First-principles data

With GW (G₀W₀@r²SCAN), we obtain for Zn₂GeSiN₄ (space group I-42m) (-1% uniaxial strain along [001]) a calculated band gap of 3.4 eV.
With HSE06, we obtain for ordered Mg₀.₈Zn₀.₂O (space group Immm) (-1% biaxial strain in the (010) plane) a calculated band gap of 5.3 eV.
Calculations on ZnPbO₃ (space group R32) with PBEsol yield a calculated band gap of 0.0 eV.
Calculations on ordered ZnS₀.₅Se₀.₅ (space group Pmm2) with SCAN yield a calculated band gap of 2.1 eV.
With HSE06, we obtain for AgHg₂AlSe₄ (space group I-42m) a calculated band gap of 1.0 eV.
Calculations on MgAl₂GeO₆ (space group R3) with HSE06 yield a calculated band gap of 6.4 eV.
With PBEsol, we obtain for BeGa₂SiN₄ (space group I-42m) (on the lattice of BeAl2SiN4) a calculated band gap of 3.3 eV.
With PBEsol, we obtain for Li2MgGeSe2S2 (space group C2) a calculated band gap of 2.3 eV.
With r2SCAN, we obtain for RbLaSnBr6 (space group P312) a calculated band gap of 3.4 eV.
Calculations on Ca₂AuCu (space group P4/mmm) with optPBE-vdW yield a calculated band gap of 0.0 eV.
With LDA, we obtain for aluminium phosphide (AlP) (space group P4₂/mnm) a calculated band gap of 1.6 eV. Experimentally, AlP (F-43m) has a band gap of 2.5 eV.
With LDA (VWN), we obtain for Cd2Zn2S3Te (space group R3m) a calculated band gap of 0.0 eV.
Calculations on CdZn3O4 (space group R3m) with PBEsol (remark: doubtful: the gap is so narrow that the bands may be crossed or inverted) yield a calculated band gap of 0.1 eV. When CdZn3O4 (alloy, P63mc) is measured, the band gap is 2.46 eV (film, near-band-edge luminescence).
With HSE06, we obtain for Ru₃Al₂Si (space group Cmmm) a calculated band gap of 0.0 eV.
With HSEsol+SOC, we obtain for LiYS₂ (space group I4₁/amd) a calculated band gap of 2.7 eV.
Calculations on RbAu2PS4 (space group I222) with r²SCAN+rVV10 yield a calculated band gap of 1.8 eV.
Calculations on B2 IrAl (space group Pm-3m) (-0.75% uniaxial strain along [001]) with HSE06 yield a calculated band gap of 0.0 eV.
Calculations on RuAl₂ (space group Fddd) (-2% biaxial strain in the (001) plane) with PBEsol yield a calculated band gap of 0.0 eV. Measurements on unstrained RuAl2 (Fddd) find a band gap of 0.3 eV (polycrystal, 95% dense, Arrhenius fit of resistivity above 500 K).
With HSE06, we obtain for CdZn₄Se₂Te₃ (space group R3m) (-2% uniaxial strain along [1-100]) a calculated band gap of 1.0 eV.
With DD-r²SCANH, we obtain for PbZn4Te2Se3 (space group Cm) a calculated band gap of 2.2 eV.
With r2SCAN, we obtain for RuGa₂ (space group Fddd) a calculated band gap of 0.3 eV. Experimentally, it has an optical gap of 0.85 eV (300 K, direct).
Calculations on V₂CGe (space group P6₃/mmc) (at 6 GPa) with revTPSS yield a calculated band gap of 0.0 eV. In experiments on V2CGe (MAX phase, P63/mmc) at ambient pressure, the band gap is 0 eV (a metal, no gap).
Calculations on Zn₇SeS₅Te (space group Cm) with r2SCAN yield a calculated band gap of 1.5 eV.
With LDA, we obtain for Y₄S₄TeSe (space group C2/m) a calculated band gap of 1.7 eV.